DFT results

orthorhombic cobalt diselenide [Pnnm, no. 58] by PET-OMat-S (machine-learned potential) => volume per atom 17 A^3/atom; vs experiment: CoSe2 (Pa-3): volume = 16.76 Å³/atom (diffraction)
ScHfSn [P4/nmm] by PBEsol => volume per atom 23 A^3/atom
F₄KMoNaO₂ [P4/nmm, no. 129] by HSE06 => volume per atom 17 A^3/atom
AgKLiO₄V [I-4, no. 82] by HSE06 => volume per atom 14 A^3/atom
Si₂Ta₃V₃ [R32, no. 155] by LDA => volume per atom 14 A^3/atom
Ti2TaMo3 [P4mm] by r²SCAN => volume per atom 16 A^3/atom
AlAs₃GaIn₄N₃ [Cm, no. 8] by BEEF-vdW => volume per atom 21 A^3/atom
kesterite CZSiS [I-4, no. 82] by PBEsol => volume per atom 18 A^3/atom; vs experiment: Cu2ZnSiS4 (Pmn21): volume = 18.26 Å³/atom (296 K, diffraction)
RhPdBi4 [P4/mmm] by r²SCAN => volume per atom 26 A^3/atom
SiO₂ (silicon dioxide) [R32, no. 155] by PBEsol => volume per atom 16 A^3/atom; vs experiment: SiO2 (P3221): volume = 13.03 Å³/atom (diffraction)
Ag₃Au₂Y₃ [P-62m, no. 189] by PBEsol => volume per atom 22 A^3/atom
Mg2ZnNiO4 [Cmmm] by HSE06 (remark: not the ground state) => volume per atom 9 A^3/atom
ordered Hf₀.₅Zr₀.₅VS₄ [C2/m, no. 12] by r2SCAN+D3(BJ) => volume per atom 20 A^3/atom
InMg₂SnSr [I4mm, no. 107] by PET-MAD-S 1.6 (machine-learned potential) => volume per atom 28 A^3/atom
hexagonal Gd2O3 [P-3m1] by PBEsol => volume per atom 14 A^3/atom; vs experiment: Gd2O3 (Ia-3): volume = 15.70 Å³/atom (diffraction)
Ca₂InLaS₂Se₂ [P2/m, no. 10] by MS1 => volume per atom 27 A^3/atom
ordered W₀.₇₅Mo₀.₂₅S₂ [Pm, no. 6] by MACE-MPA-0+D3(BJ) (machine-learned potential) => volume per atom 18 A^3/atom
In4S2SeTe3 [Imm2] by MACE-MPA-0 (machine-learned potential) => volume per atom 28 A^3/atom
ordered CsRbAgP₀.₅As₀.₅ [Pm, no. 6] by r²SCAN => volume per atom 34 A^3/atom
ordered W₀.₅Mo₀.₅S₂ [Cmm2, no. 35] by r2SCAN+D3(BJ) => volume per atom 18 A^3/atom
CuGaSeTe [I212121] by PET-OMat-S (machine-learned potential) => volume per atom 25 A^3/atom
Au₂CaGeS₂Se₂ [C2, no. 5] by PBEsol => volume per atom 24 A^3/atom
Al₃PtTaTi [P6₃mc, no. 186] by BLYP => volume per atom 16 A^3/atom
Cu₃MgO₄ [Pm-3m, no. 221] by MACE-MPA-0 (machine-learned potential) => volume per atom 10 A^3/atom